## LaCrTeO6 (P-31c), +1.5% uniaxial strain along [11-20]
PBEsol results
volume per atom: 13.3 Å³ per atom

## ordered Ta0.5Nb0.5Al3 (Cmmm)
PBEsol results
a: 5.411 angstrom
unit-cell parameter b: 8.535 angstrom
c-axis length: 5.411 angstrom
D_calc: 5.792 g/cm3
average nearest-neighbour interatomic distance: 2.704 angstrom
shortest bond length from Al to its first coordination sphere: 2.703 angstrom

## AlCl3, sheet
PBEsol results
IP: 7.79 eV

## zincblende AlN
r²SCAN results
volume per atom: 10.4 Å³ per atom
expt.: AlN (P63mc): volume 10.43 Å³/atom (diffraction)

## Hf4WSi5 (R-3m), at 3 GPa
r²SCAN results
remark: doubtful
average DOS within approximately ±0.2 eV of the Fermi level: 0.218 states/eV per atom

## CoBC (P-6m2)
SCAN results
total magnetic moment per atom: 0.62 μB/atom

## ordered ZnSe0.5Te0.5 (Cm)
PBE results
volume per atom: 26.3 Å³ per atom

## Ba4SbNbS8 (C2/m), -2.4% uniaxial strain along [010]
PBE results
volume per atom: 27.7 Å³ per atom

## 2H-SnS2 (P-3m1), +2% uniaxial strain along [1-100]
PBEsol+D3 results
calculated band gap E_g: 0.75 eV
expt.: unstrained SnS2 (P-3m1): band gap 2.17 eV

## 10H-SiC (P3m1), +3.6% uniaxial strain along [1-100]
Tersoff (force field) results
volume per atom: 10.6 Å³ per atom
expt.: unstrained SiC (P3m1): volume 10.34 Å³/atom (diffraction)

## Ti3Al5 (Pmmm), -1.5% biaxial strain in the (001) plane
PBE results
average DOS within approximately ±0.2 eV of the Fermi level: 0.598 states/eV per atom
strain energy per atom: 5.378 meV per atom
average in-plane stress (σ_xx + σ_yy)/2 (tensile > 0): -3.426 GPa

## K2TaNbO6 (P4mm), -1% biaxial strain in the (001) plane
HSE06@PBE results
calculated band gap E_g: 3.54 eV
expt.: unstrained KTa0.5Nb0.5O3 (alloy): band gap 3.6 eV